DFT results

[SevenNet-0 (machine-learned potential)] NaBiSn2O6 (R3, no. 146): E_f = -1.6 eV per atom
[PET-MAD-S 1.6 (machine-learned potential)] Hf2MoAu (P4/mmm): C44 = 61.90 GPa, isotropic Poisson ratio (VRH) = 0.322, isotropic aggregate VP = 3.855 km s⁻¹, polycrystalline transverse sound velocity = 1.975 km s⁻¹, Debye temperature from elastic wave velocities = 248.0 K
[PBEsol] YAlN2 (P3m1, no. 156): lowest ω_opt(Γ) (< 0 if imaginary) = 169.9 cm⁻¹, ⟨ε∞⟩ = 6.223, zero-frequency electronic refractive index (directional average) = 2.495, birefringence n∥ − n⊥ relative to the optic axis = -0.138
[PBEsol] Li3LuBr6 (R3): orientationally averaged effective hole mass (harmonic average) = 0.886 m_0, VRH shear modulus G = 12.19 GPa, VRH Young's modulus = 31.36 GPa, C11 = 39.83 GPa, C12 = 15.97 GPa
[LDA] rhombohedral BaBiO3, under biaxial strain of +0.75% in the (11-20) plane: V/N = 16 Å³/atom; vs measured: unstrained BaBiO3 (R-3): volume 16.52 Å³/atom (diffraction)
[r2SCAN] SrBaAgBi (F-43m, no. 216) (remark: doubtful: the gap is so narrow that the bands may be inverted): electron effective mass m* = 0.14 m_0
[PBEsol] YCd2NbO6 (R3, no. 146): lowest ω_opt(Γ) (< 0 if imaginary) = 74.69 cm⁻¹, ⟨ε∞⟩ = 5.310, zero-frequency electronic refractive index (directional average) = 2.304, birefringence n∥ − n⊥ relative to the optic axis = -0.081
[vdW-DF3-opt1] HfRhPtSi (I-4m2, no. 119), keeping the HfRhPtAl lattice: density of states within about 0.2 eV of the Fermi energy = 0.959 states/eV per atom, avg. Fermi velocity vF = 2.211 10⁵ m/s